{"formula": "CsGeO6Br", "sg": "P312", "xc": "LDA", "calculated E_gap [eV]": 1.48}
{"formula": "Mn5Pt2PdNi2", "sg": "P4/mmm", "xc": "GGA-PBEsol", "calculated E_gap [eV]": 0.00}
{"formula": "Ba2BiSbO2Te3", "sg": "Cm", "xc": "HSE06", "calculated E_gap [eV]": 1.40}
{"formula": "cubic perovskite RbCdCl3", "xc": "GGA-PBEsol", "calculated E_gap [eV]": 1.70}
{"formula": "C6H8O2", "sg": "C2/c", "case": "at 4 GPa", "xc": "B3LYP", "calculated E_gap [eV]": 3.58}
{"formula": "Zr3AlN", "sg": "Cmcm", "case": "+1.6% biaxial strain in the (010) plane, other dimensions held", "xc": "HSEsol", "calculated E_gap [eV]": 0.00}
{"formula": "CsLaS2", "sg": "R-3m", "xc": "r²SCAN", "calculated E_gap [eV]": 2.84}
{"formula": "Zr2Pt3Pd3", "sg": "Pmmm", "xc": "WC", "calculated E_gap [eV]": 0.00}
{"formula": "Sr2FeTaO6", "sg": "Fm-3m", "xc": "HSE06", "calculated E_gap [eV]": 2.82, "measured": "Sr2FeTaO6 (alloy, Pnma): band gap = 2.08 eV (nanostructure, diffuse reflectance)"}
{"formula": "In4Ga2P5As", "sg": "P3m1", "case": "+3% uniaxial strain along [1-100]", "xc": "r2SCANh", "calculated E_gap [eV]": 0.85}
{"formula": "C12H4N2Te2", "sg": "P-1", "xc": "HISS", "calculated E_gap [eV]": 1.23}
{"formula": "BaCF", "sg": "C2/m", "case": "+1.5% shear strain between [100] and [010]", "xc": "HSE06", "calculated E_gap [eV]": 4.62}
{"formula": "V2Pt2Se7Te", "sg": "P3m1", "case": "spins ferromagnetic", "xc": "HSE06+D3(BJ)", "calculated E_gap [eV]": 0.00}
{"formula": "Co6BGa2", "sg": "P-62m", "case": "spins alternating (0001) planes", "xc": "GGA-PBEsol", "calculated E_gap [eV]": 0.00}
{"formula": "BaHfPb2O6", "sg": "P4mm", "xc": "WC", "calculated E_gap [eV]": 0.51}
{"formula": "PbHg4Se5", "sg": "I-4m2", "xc": "AM05", "calculated E_gap [eV]": 0.20}